{"formula": "CrRh", "sg": "Cmmm", "case": "(100) surface, 8.6 Å film", "xc": "HSE06", "WF [eV]": 4.74}
{"formula": "Mn6N", "sg": "No. 12", "case": "neutral Mn monovacancy, 28-atom supercell", "xc": "r2SCAN", "remark": "doubtful", "average DOS within approximately ±0.4 eV of the Fermi level [states/eV per atom]": 0.684, "electron spin polarization in an energy window around E_F [%]": 2.85, "total spin moment per cell [μB]": 8.476, "largest on-site spin moment [μB]": 2.767}
{"formula": "Rb2NaIrCl6", "sg": "No. 87", "case": "neutral Cl monovacancy (6-fold site), relative to the pure elements, supercell of 30 atoms", "xc": "PET-OMat-S (machine-learned potential)", "E_form [eV]": 2.94}
{"formula": "Ga2S2Te", "sg": "No. 109", "case": "Sn at the S position, 1 of 16 replaced", "xc": "vdW-DF", "theoretical largest gap near E_F [eV]": 0.738, "theoretical energy separation between the highest filled and lowest empty states [eV]": 0.738}
{"formula": "Zr2Ta3Ge4", "sg": "No. 14", "case": "(010) surface, t_film = 13.9 Å", "xc": "PBEsol", "theoretical electronic band gap [eV]": 0.00}
{"formula": "TaAl", "sg": "No. 141", "case": "(101) surface, t_film = 10.7 Å", "xc": "optB86b-vdW", "theoretical electronic band gap [eV]": 0.00, "expt.": "bulk TaAl (phase not stated): band gap 0 eV (metallic, no gap)"}
{"formula": "VRuCoGa", "sg": "P4mm", "case": "(110) surface, 8.4 Å film", "xc": "PBEsol", "E_surf [J m-2]": 1.96}
{"formula": "BaPt4Al4", "sg": "No. 87", "case": "(100) surface, t_film = 8.7 Å", "xc": "PBEsol", "remark": "doubtful", "average DOS within approximately ±0.2 eV of the Fermi level [states/eV per atom]": 0.510}
{"formula": "RbCrS2O8", "sg": "No. 147", "xc": "WC", "largest on-site spin moment [μB]": 2.374}
{"formula": "ScPd4CuGa2", "sg": "No. 123", "case": "neutral Cu monovacancy, relative to the pure elements, supercell of 32 atoms", "xc": "r2SCAN", "E_form [eV]": 0.62}
{"formula": "MgPtAs", "sg": "No. 216", "case": "(110) surface, t_film = 6.4 Å", "xc": "HSE06", "WF [eV]": 4.34}
{"formula": "scrutinyite (PbO2)", "case": "C at the Pb position, 1 of 8 replaced", "xc": "LAK", "remark": "doubtful: it includes the strain energy of another functional's geometry", "ΔE_sub [eV]": 3.65}
{"formula": "AuCu2GaTe4", "sg": "No. 121", "case": "neutral native Au interstitial, relative to the pure elements, supercell of 32 atoms", "xc": "optPBE-vdW", "remark": "doubtful: it includes the strain energy of another functional's geometry", "E_form [eV]": 0.72}
{"formula": "Hf3Pt2PdZnIn2", "case": "(010)-oriented film, t_film ≈ 13 Å, surface ∥ parent {10-10}_hex, Tl replacing the outermost In", "xc": "MS-B86bl", "average DOS within approximately ±0.2 eV of the Fermi level [states/eV per atom]": 0.655}
{"formula": "cubic Hf3N4", "sg": "No. 220", "case": "Mn at the Hf position, 4.17% Mn substitution", "xc": "HSE06", "remark": "doubtful: the moment doesn't fit the electron count, so bands are partly filled on this k-mesh", "theoretical largest gap near E_F [eV]": 1.461, "theoretical energy separation between the highest filled and lowest empty states [eV]": 0.000, "total spin moment per cell [μB]": 3.75, "largest on-site spin moment [μB]": 3.753, "expt.": "undoped Hf3N4 (I-43d): band gap 1.8 eV (at an unstated temperature, by x-ray absorption and emission)"}
{"formula": "ordered GaSe0.5S0.5", "case": "N at the S position in a sheet, 1 of 8 replaced", "xc": "r2SCAN", "total spin moment per cell [μB]": 1, "largest on-site spin moment [μB]": 0.413}
{"formula": "Ba3Cu4P4", "sg": "P-3m1", "case": "neutral P interstitial, 33-atom cell, from the pure elements", "xc": "r2SCAN+SOC", "remark": "doubtful: it includes the strain energy of another functional's geometry", "E_form [eV]": 0.27}
{"formula": "MnFe5", "sg": "P1", "xc": "LDA", "average DOS within approximately ±0.4 eV of the Fermi level [states/eV per atom]": 1.229}
{"formula": "MoZnInF6", "sg": "No. 149", "case": "neutral Cu interstitial, 27-atom supercell", "xc": "PBEsol+DMFT", "largest local d moment surviving at long times in the paramagnet [μB]": 2.877, "maximum equal-time d-shell moment [μB]": 2.968}
{"formula": "CoNiSi", "sg": "Pnma", "xc": "PBEsol", "a [Å]": 4.919, "lattice constant b [Å]": 3.648, "lattice constant c [Å]": 6.984, "expt.": "a = 4.964 Å (powder, Guinier X-ray diffraction, on the paper's own axes)"}
{"formula": "Pd", "sg": "No. 166", "case": "(0001) surface, t_film = 20.4 Å", "xc": "r2SCAN", "average DOS within approximately ±0.2 eV of the Fermi level [states/eV per atom]": 2.172}
{"formula": "chalcopyrite CuAlSe2", "sg": "No. 122", "case": "Ta at the Cu position, 1 of 8 replaced", "xc": "r2SCAN", "a [Å]": 5.647, "lattice constant c [Å]": 11.04, "⟨d⟩ from the doped site to its 4 NNs [Å]": 2.573, "atomic volume change ΔΩ/Ω_0 [%]": 1.835}
{"formula": "Cu2SnCl6", "sg": "No. 146", "case": "Ag at the Cu position (site 2 of 2), 1 of 8 replaced", "xc": "r2SCAN+D3(BJ)", "a [Å]": 6.406, "lattice constant c [Å]": 17.57, "⟨d⟩ from the doped site to its 3 NNs [Å]": 2.498, "atomic volume change ΔΩ/Ω_0 [%]": 1.142}
{"formula": "BaIn2S2Se2", "sg": "Cccm", "case": "P substituting for S, 1 in 8", "xc": "MACE-MPA-0+D3(BJ) (machine-learned potential)", "ΔE_sub [eV]": 2.22}
{"formula": "FrK2AgAu2Bi2", "sg": "No. 12", "xc": "TPSS", "remark": "doubtful: it includes the strain energy of another functional's geometry", "E_form [eV/atom]": -0.29}
{"formula": "Fr2GeP2", "sg": "No. 72", "xc": "BLYP", "theoretical largest gap near E_F [eV]": 1.062, "theoretical energy separation between the highest filled and lowest empty states [eV]": 1.062}
{"formula": "CuAuO2", "sg": "No. 194", "case": "(10-10) surface, t_film = 12.9 Å", "xc": "MACE-MPA-0 (machine-learned potential)", "E_surf [J m-2]": 0.30}
{"formula": "Rb3KAu2Sb2", "sg": "Pm", "case": "neutral K vacancy, 32-atom cell", "xc": "LDA", "remark": "doubtful", "total spin moment per cell [μB]": 0.295, "largest on-site spin moment [μB]": 0.093}
{"formula": "SrYAgSe3", "sg": "P21/m", "case": "neutral Sr vacancy, 24-atom cell, from the pure elements", "xc": "LDA", "remark": "doubtful: it includes the strain energy of another functional's geometry", "E_form [eV]": 5.82}
{"formula": "BiO2", "sg": "No. 15", "case": "(110) surface, t_film = 15.4 Å", "xc": "MS1", "WF [eV]": 5.24}
{"formula": "AuAg4Sn", "sg": "No. 38", "case": "(110) surface, t_film = 7.7 Å", "xc": "AM05", "remark": "doubtful: it includes the strain energy of another functional's geometry", "E_surf [J m-2]": 0.89}
{"formula": "Pd3Bi", "sg": "No. 51", "xc": "PBEsol", "cell volume per atom [Å³/atom]": 16.9}